formula  space group  system  method  remark  max. atomic spin moment m_s [μ_B]  lab value
rhombohedral Ba2LaO6Ru  #148  -  PBE  -  1.992  Ba2LaO6Ru (P-1): ordered moment = 1.96 μB (powder, for Ru, neutron diffraction)
güggenite (Cu2MgO3)  -  (100) slab, film thickness 8.1 Å  revPBE+D3(BJ)  -  0.000  -
RhCuF8  Imm2  (100) surface, 9.3 Å film  LDA  doubtful  1.464  -
triclinic CuF8Na4Pd  #2  -  HSE06  -  0.808  -
monoclinic HfO8Ti2V  #8  -  WC  -  0.920  -
lacunar spinel GaMo4S8  #216  -  LDA  -  0.019  -
orthorhombic BrCrS  #59  -  r2SCAN+rVV10  -  3.049  ordered moment = 3.09 μB (for Cr, at 1.8 K, by neutron diffraction, on a powder)
Br5INa2Re  -  two-dimensional (2D) nanosheet  PBE  -  2.332  -
rhombohedral O3TiV  #161  -  rSCAN  not the ground state  2.283  -
CsBe2BO3F2  R32  Ge substituting for B, 1 in 4  PBE  doubtful  0.099  -
spinel CoO4Rh2  -  -  LDA  -  2.262  ordered moment = 3.11 μB (for Co, at 4 K, by neutron diffraction, on a powder)
α-Fe2O3  #167  (0001) slab, film thickness 8.8 Å  PBEsol  doubtful: two programs disagree under PBEsol  2.973  -
tetragonal Al5NiW2  #123  -  PBEsol  -  0.161  -
monoclinic NiO4W  -  neutral W-on-Ni antisite defect, simulation box of 24 atoms  r2SCAN  not the ground state; doubtful: the result may have an error that comes from the set-up or the analysis  1.563  -
α-Cl3Ti  #148  two-dimensional (2D) nanosheet, layer number N = 1  rev-vdW-DF2  -  0.833  -
Cu2MnSiS4  Pmn21  -  rSCAN  -  4.234  ordered moment = 4.1 μB (for Mn, 2 K, neutron powder diffraction)